Calculated properties

At the AM05 level, PbGeTeO6 in P312 shows a calculated widest DOS gap near the Fermi level EF of 2.207 eV and a calculated energy gap between occupied and unoccupied states of 2.207 eV.

At the HSE06 level, Cu replacing Zn (Cu_{Zn}) in ZnAl2O4 spinel in Fd-3m (site fraction 1/8) shows a calculated widest DOS gap near the Fermi level EF of 3.010 eV, a calculated energy gap between occupied and unoccupied states of 2.462 eV, a total magnetization of the cell of 1 Bohr magnetons and a max. atomic spin moment ms of 0.804 Bohr magnetons.

According to AM05, Bi substituting for Sb in RbSrSb in P4/nmm (1 in 8) has a calculated widest DOS gap near the Fermi level EF of 1.067 eV and a calculated energy gap between occupied and unoccupied states of 1.067 eV.

According to HISS, a neutral O vacancy (site 1 of 2) in PbZrO3 in Imma (30-atom cell) (remark: doubtful: the cells may differ in a second way, such as a distortion that only some of them made, so their differences needn't come from the stated change) has a calculated widest DOS gap near the Fermi level EF of 1.976 eV and a calculated energy gap between occupied and unoccupied states of 1.626 eV.

According to HSE12, MgAg2GeSe4 in I-4 has a calculated widest DOS gap near the Fermi level EF of 1.950 eV and a calculated energy gap between occupied and unoccupied states of 1.950 eV.

At the HSE06@PBE level, beta-B3Si shows a calculated widest DOS gap near the Fermi level EF of 2.187 eV and a calculated energy gap between occupied and unoccupied states of 2.187 eV. When B3Si (Imma) is measured, the band gap is 2.0 eV (diffuse reflectance).

At the LDA (VWN) level, Sr replacing In (Sr_{In}) in InSiTe3 in P-31m (dopant: Sr, 25%) shows a calculated widest DOS gap near the Fermi level EF of 0.356 eV and a calculated energy gap between occupied and unoccupied states of 0.000 eV.

At the HSE06 level, S replacing F (S_{F}) in KF in Pm-3m (site fraction 1/16) shows a calculated widest DOS gap near the Fermi level EF of 4.760 eV, a calculated energy gap between occupied and unoccupied states of 1.434 eV, a total magnetization of the cell of 1 Bohr magnetons and a max. atomic spin moment ms of 0.741 Bohr magnetons. Measurements on undoped KF (rock-salt, Fm-3m) find a band gap of 11.0 eV (approximate).